GLLB-SC gives Ta3NbO10 in Cm (remark: doubtful) a harmonic mean of the directional hole effective masses of 2.407 m₀.

SevenNet-l3i5 (machine-learned potential) predicts that MgZrAu in P-62m (remark: without LO-TO splitting) has a highest Γ-point phonon frequency of 290 cm^-1.

WC predicts that C15 TiCr2 has a density of states within about 0.2 eV of the Fermi energy of 0.546 states/eV per atom.

PET-OMAD-S (machine-learned potential) gives MgCd2Sn2Se5 in R3m (R3m order with 30% unlike pairs) a Debye temperature derived from elastic moduli of 231.1 K.

GGA-PBEsol predicts that V6NiP in P-3 has a density of states within about 0.4 eV of the Fermi energy of 1.089 states/eV per atom, a Hill-averaged shear modulus G_H of 108.5 GPa, a Hill-averaged Young's modulus of 279.8 GPa, a largest normal-mode wavenumber at the simulation cell's Brillouin-zone center of 351.6 cm^-1, a ΔE vs. Pm-3 order of -31.72 meV atom⁻¹ and a Poisson's ratio (Voigt–Reuss–Hill average) of 0.289.

r2SCAN+D3(BJ) predicts that TaNbS2Te2 in P3m1 has a formation energy of -0.8 eV atom⁻¹.

LDA predicts that hcp Cr in P63/mmc has a volume per atom of 11 Å³ per atom. Experiment gives Cr (Im-3m) a volume of 11.99 Å³/atom (diffraction).

PET-OMAD-S (machine-learned potential) predicts that CaPdMg6 in P4/mmm has a formation energy of -0.1 eV atom⁻¹.

LDA gives LaMnSiN in P4/nmm a density of states within about 0.2 eV of the Fermi energy of 0.447 states/eV per atom, a spin polarization P close to the Fermi level of 33.24 %, a Hill-averaged shear modulus G_H of 62.79 GPa, a Hill-averaged Young's modulus of 166.7 GPa, a second-order elastic constant C11 of 204.1 GPa and a second-order elastic constant C12 of 151.8 GPa.

HSE gives Ca5P8 in C2/m (+1% biaxial strain in the (001) plane) a computed bandgap energy of 1.9 eV.

HSE predicts that ZrS2 in R-3m has a computed bandgap energy of 1.6 eV. Experiment gives ZrS2 (1T, P-3m1) a band gap of 1.68 eV.

r²SCAN predicts that SnGeSeTe in R-3m (R-3m order with 12% unlike pairs) has a volume per atom of 27 Å³ per atom.